First-principles data

GGA-PBEsol run on hawleyite (CdS) finished: calculated E_g (direct) = 0.971 eV; vs observed: band gap 2.42 eV (sphalerite, 298 K)
PBE0@PBE run on MgZn2O3 in P3m1, +2.25% biaxial strain in the (0001) plane finished: calculated E_g (direct) = 3.596 eV; vs observed: MgZn2O3 (alloy, P63mc): band gap 3.99 eV (film, optical transmission)
GW (G0W0 from PBEsol) run on zinc-blende ZnS in F-43m, +1% biaxial strain in the (001) plane, other dimensions held finished: calculated E_g (direct) = 3.213 eV; vs observed: unstrained ZnS (zincblende, F-43m): band gap 3.7 eV (300 K)
GFN1-xTB (tight binding) run on 24R-SiC finished: calculated E_g (direct) = 2.821 eV; vs observed: SiC (3C, F-43m): smallest direct gap 6.0 eV (298 K)
DFT-LDA run on ordered AlTe0.5Se0.5, nanosheet, ε_biax = -1% in plane finished: calculated E_g (direct) = 1.860 eV
WC run on ordered CdSe0.25S0.75 in P-43m, #215 finished: calculated E_g (direct) = 0.762 eV
PBE+D3 run on ordered MgS0.25Se0.25Te0.5 in Pm, #6 finished: calculated E_g (direct) = 1.565 eV
HSE06@PBE run on NaLi2F3 in P2/m finished: calculated E_g (direct) = 9.854 eV
revPBE+D3 run on kochkarite (PbBi4Te7) in P-3m1, +1.6% uniaxial strain along [11-20] finished: calculated E_g (direct) = 0.308 eV; vs observed: unstrained PbBi4Te7 (P-3m1): band gap 0.2 eV
GLLB-SC run on As5SbSe4Te5 in Cm, #8 finished: calculated E_g (direct) = 0.157 eV
AM05 run on CdZn2S2Se in I-4m2, #119, uniaxial [100] strain of +2%, laterally clamped finished: calculated E_g (direct) = 1.193 eV
HSE run on AgBi2S3Br in P21/m, #11, -1.2% strain applied along the [100] axis finished: calculated E_g (direct) = 1.974 eV
HSE06@PBE run on ordered LuTa0.5Nb0.5O4 in Immm, #71, +2.4% strain applied along the [001] axis finished: calculated E_g (direct) = 4.451 eV
HSEsol run on Y2ScAsN4 in Pmm2, #25 finished: calculated E_g (direct) = 0.704 eV
HSE06@PBE run on CdZn7S8 in P3m1 finished: calculated E_g (direct) = 2.571 eV
GGA-PBE run on ordered Hf0.5Zr0.5GeO4 in I-4m2, #119 finished: calculated E_g (direct) = 4.367 eV